With HSE06@PBE, we obtain for tetragonal AlGaAs2 (aluminum gallium arsenide) (space group P-4m2) (under biaxial strain of +0.8% in the (001) plane) a computed bandgap energy of 1.75 eV.
Calculations on RbHg2AsSe (space group I-4m2) with PBE yield a volume of 35.7 Å3/atom.
Calculations on PtS2 (space group P-3m1) (-1.6% biaxial strain in the (0001) plane) with LDA yield a lowest optical-branch frequency at the BZ center (negative for an imaginary mode) of 302.3 cm⁻¹.
Calculations on Ruddlesden-Popper Sr2ZrO4 with HSE06@PBE yield a computed bandgap energy of 5.13 eV.
With PBE, we obtain for ZrTaNb2N4 (space group Pmm2) (+1.2% biaxial strain in the (001) plane) a density of states N(E) averaged over approximately EF ± 0.2 eV of 0.356 states/eV per atom.
With PBE0@PBE, we obtain for wurtzite zinc telluride (space group P63mc) a computed bandgap energy of 2.92 eV. As measured, ZnTe (P63mc) has a band gap of 2.3 eV (nanostructure, micro-photoluminescence of single nanowires at room temperature).
With BKS (force field), we obtain for orthorhombic silica (space group Fddd) (+1% uniaxial strain parallel to [100]) a volume of 13.8 Å3/atom. Experimentally, unstrained SiO2 (P3121) has a volume of 12.62 Å³/atom (diffraction).
With PBE, we obtain for hexagonal TlAlSiO4 (space group P63) a volume of 15.6 Å3/atom. When TlAlSiO4 (P21/c) is measured, the volume is 15.04 Å³/atom (diffraction).
With WC, we obtain for rhombohedral intermetallic CoAg2Al2 (space group R-3m) (ferromagnetic (11-20) sheets with alternating magnetization) a density of states N(E) averaged over approximately EF ± 0.4 eV of 0.580 states/eV per atom and a largest on-site spin moment of 0.018 μB.
Calculations on TiMoN2 (space group P-6m2) with PBEsol yield a bulk modulus K of 274 GPa.
With optB88-vdW, we obtain for α-tin monoselenide (space group Pnma) a me* of 0.15 m0.
Calculations on cubic Fe3SnC (iron tin carbide) (space group Pm-3m) with PBEsol yield a volume of 11.0 Å3/atom.